Calculated properties

We ran r²SCAN on lithium aluminum germanide (Li2AlGe) [#225] and found that its volume is 15.1 Å³/atom.
When strontium iron titanium oxide (Sr4Fe2Ti2O11) [#65] is calculated with r2SCAN+U, the formation energy is -2.94 eV/atom.
When rubidium platinum oxide (Rb2Pt3O8) [#51] is calculated with r2SCAN+rVV10 (remark: the magnetic order is undecided), the magnetic moment is 0.00 μB/atom.
When Sr3Al2C12 [P-6m2] is calculated with r2SCAN+rVV10, the volume is 13.8 Å³/atom.
We ran r²SCAN on the Er-Rh-Zn compound Er5Rh2Zn2 [#139] and found that its density is 9.94 g/cm³, its energy above competing phases is 50 meV/atom and its states at Fermi level is 0.59 per eV per atom.
When lithium titanium oxide (LiTi2O4) [#74] is calculated with r2SCAN+U, the largest atomic moment is 0.52 μB, the magnetisation is 0.00 T and the lead of parallel spins over the best other order is -6 meV per magnetic atom.
We ran r2SCAN+rVV10 on CrSbTe [#29] and found that its density is 6.85 g/cm³ and its cohesive energy is 3.29 eV/atom.
When ordered Ta0.5Nb0.5C [#227] is calculated with r²SCAN, the magnetic moment is 0.00 μB/atom.
We ran HSE06 on sodium hafnium fluoride (NaHfF5) [#42] and found that its magnetic moment is 0.00 μB/atom.
We ran r²SCAN on scandium manganese gallium germanide (ScMn6Ga2Ge4) [#191] and found that its formation energy is -0.25 eV/atom.
In the lab, VO (Fm-3m) shows a cohesive energy of 1195 kJ/mol (heats of formation). In the lab, VO (rock-salt, Fm-3m) shows a density of 5.758 g/cm³ (287 K). When vanadium oxide (VO) [#148] is calculated with r²SCAN, the density is 5.40 g/cm³ and the cohesive energy is 6.00 eV/atom.
In experiments on YbAg2 (Imma), the volume is 22.93 Å³/atom (diffraction). We ran r²SCAN on the Yb-Ag compound YbAg2 [#74] and found that its volume is 22.2 Å³/atom.